crystal  symmetry  case  experiment  method  remark  result
α-titanium  -  -  shear modulus = 46 GPa (ultrasonic pulse-echo), Young's modulus = 103 GPa  r2SCAN  -  shear modulus G 54 GPa; E 140 GPa
Pd5In2Ge  Pbam  -  -  r2SCAN  -  computed band-gap energy 0.00 eV
Ba10CuB5N12  P42/mnm  (211) surface  -  r2SCAN  perhaps lowered by a distortion  surface energy σ 0.65 J m⁻²
MgTaCN  P4/mmm  -  -  r2SCAN  -  volume per atom 10.6 Å³ per atom